PBE+D3(BJ) run on WMoS3Se (space group Cm), sheet, 2 layers finished: cleaving energy = 0.58 J/m²
PBE0@PBE run on InAlSb2 (space group R3m), (11-20) surface, 6.8 Å film finished: computed band gap = 1.26 eV
DFT-LDA run on SnGeSe2 (space group P2_1/m) finished: orientationally averaged effective hole mass (harmonic average) = 0.210 m0
DFT (PBEsol) run on CaHfO2F2 (space group R3m) finished: computed lowest direct band-gap energy E_dir = 4.563 eV
r2SCAN meta-GGA run on GaAl3Sb4 (space group Pm) finished: bulk modulus B0 = 55 GPa
DFT (PBEsol) run on FeSi-type RhGe finished: formation energy = -0.56 eV/atom; vs experiment: RhGe (Pnma): formation enthalpy = -113.8 kJ/mol (direct synthesis calorimetry)
PET-MAD-S 1.6 (machine-learned potential) run on Ta2MoSi6 (space group C222) finished: mean atomic volume = 13.9 Å^3/atom
DFT (PBE) run on In4P3As (space group R3m) finished: lattice parameter a = 4.253 Å, lattice parameter c = 41.68 Å